## WSe2 in P-6m2, No. 187, at 1 GPa
LDA results
computed minimum direct energy gap: 1.507 eV
measured: WSe2 (2H, P63/mmc) at ambient pressure: smallest direct gap = 1.73 eV

## Li2CdSiTe4 in I-42m, No. 121, -2.25% [001] uniaxial strain
B3LYP results
computed minimum direct energy gap: 2.398 eV

## Al8PAs5Sb2 in R3m, +1% biaxial strain in the (11-20) plane, other dimensions held
HSE06 results
computed minimum direct energy gap: 1.379 eV
strain energy per atom: 2.356 meV per atom
mean in-plane normal stress in the tension-positive convention: 1.676 GPa

## monoclinic Cu2SiS3, ε_biax = +3% in the (001) plane
HSE06 results
computed minimum direct energy gap: 2.445 eV
reciprocal of the direction-averaged inverse hole effective mass: 0.990 m_0
strain energy per atom: 14.68 meV per atom
mean in-plane normal stress in the tension-positive convention: 4.151 GPa
measured: unstrained Cu2SiS3 (Cc): band gap = 2.56 eV (powder)

## Al2Ti2O7 in C2/c, No. 15, +0.75% [001] uniaxial strain
HSE12 results
computed minimum direct energy gap: 5.976 eV

## Rb6O2ClBr in Cmmm, No. 65
HSE06 results
computed minimum direct energy gap: 1.762 eV

## C28H16S2 in P21/c, No. 14
LDA results
computed minimum direct energy gap: 2.066 eV

## Sc2VPO8 in I-4m2
LAK results
computed minimum direct energy gap: 3.129 eV
measured: ScV0.5P0.5O4 (alloy, I41/amd): band gap = 3.46 eV (295 K, diffuse reflectance)

## Cd3Be5S4Se4 in P3m1, at 12 GPa
sX-LDA results
computed minimum direct energy gap: 1.054 eV

## PbGe4SiN8 in I-4, No. 82
HSE06 results
computed minimum direct energy gap: 2.645 eV

## Bi2Te3O10 in C2/c, No. 15
rMS-RPBEl results
computed minimum direct energy gap: 2.997 eV

## KZnAs in P63/mmc, No. 194
vdW-DF3-opt2 results
computed minimum direct energy gap: 0.169 eV

## C15H10O2 in P-1, at 2 GPa
GW (G0W0@r2SCAN) results
computed minimum direct energy gap: 3.226 eV

## CsVCl6 in F-43m
HISS results
computed minimum direct energy gap: 2.648 eV
G_Hill: 1.43 GPa
VRH-averaged elastic modulus E: 3.90 GPa
ΔE (vs. R-3m phase): -12.02 meV per atom
Poisson's ratio ν_H in the Hill approximation: 0.364
longitudinal wave velocity of the polycrystalline aggregate: 1.673 km/s

## Cd7BeS6Se2 in P3m1, No. 156, ε_biax = -1% in the (11-20) plane
HSE06 results
computed minimum direct energy gap: 1.723 eV
strain energy per atom: 1.528 meV per atom
mean in-plane normal stress in the tension-positive convention: -0.842 GPa

## AuRhO2 in R-3m, No. 166
SCAN0 results
remark: doubtful
computed minimum direct energy gap: 3.476 eV

## ZrTeSe4 in C2/m, No. 12, ε_biax = +1.5% in the (100) plane
HSE06+D3 results
computed minimum direct energy gap: 0.999 eV
reciprocal of the direction-averaged inverse hole effective mass: 0.206 m_0
strain energy per atom: 4.345 meV per atom
mean in-plane normal stress in the tension-positive convention: 1.713 GPa

## Sn3Ge3Se2Te4 in Cm, No. 8
AK13 results
computed minimum direct energy gap: 0.833 eV

## MgCdSe2 in C2/m
r²SCAN results
computed minimum direct energy gap: 1.014 eV

## Rb2MgGeS4 in I-42m, No. 121
B1WC results
computed minimum direct energy gap: 4.165 eV

## BaSeCl in C2/m, No. 12, lattice fixed to that of BaSCl
HSE06 results
computed minimum direct energy gap: 2.839 eV
reciprocal of the direction-averaged inverse hole effective mass: 2.830 m_0

## NaNCO in Cmcm
GW (G0W0@r2SCAN) results
computed minimum direct energy gap: 8.387 eV

## Sn2TiGe3Se12 in P1, No. 1
HSE06 results
computed minimum direct energy gap: 1.854 eV

## SrCuInS3 in Cmcm, No. 63
LDA results
computed minimum direct energy gap: 0.470 eV